Computed values

- Ba2ZrTiO6 [P4mm]: rSCAN atomic volume 13.9 A^3/atom
- pyrolusite (MnO2): SevenNet-0 (machine-learned potential) (remark: not the ground state) atomic volume 9.7 A^3/atom; vs experimental value: volume 9.26 Å³/atom (diffraction)
- SnSiO4 [P21]: MACE-MPA-0 (machine-learned potential) atomic volume 18.7 A^3/atom
- In2Sb2Se3Te3 [Imm2]: PBEsol atomic volume 27.4 A^3/atom
- Ti3MoCN [Imm2]: PET-OMat-S (machine-learned potential) atomic volume 12.9 A^3/atom
- GaAl2In2Sb5 [Cm]: PBEsol atomic volume 31.2 A^3/atom
- Ba2SiGe3 [C222_1]: PET-OMat-S (machine-learned potential) atomic volume 28.2 A^3/atom
- BaSrTiSnO6 [Pmmm]: LDA+U atomic volume 12.8 A^3/atom
- Sn3C5 [P-43m]: LDA atomic volume 12.3 A^3/atom
- Hf2S [P6_3/mmc]: PBE atomic volume 19.5 A^3/atom
- FeB-type TiSi: PET-OMat-S (machine-learned potential) atomic volume 14.9 A^3/atom
- InGaAsSb [R3m]: PET-OMat-S (machine-learned potential) atomic volume 29.8 A^3/atom
- bcc Co: PBE atomic volume 11.0 A^3/atom; vs experimental value: Co (Fm-3m): volume 11.13 Å³/atom (diffraction)
- WMoSeTeS2 [P3m1]: rev-vdW-DF2 atomic volume 20.2 A^3/atom
- SiO2 [I-4]: PET-OMat-S+D3(BJ) (machine-learned potential) atomic volume 15.8 A^3/atom; vs experimental value: SiO2 (P3121): volume 12.56 Å³/atom (diffraction)
- In2SiGeO7 [Cm]: LDA atomic volume 12.1 A^3/atom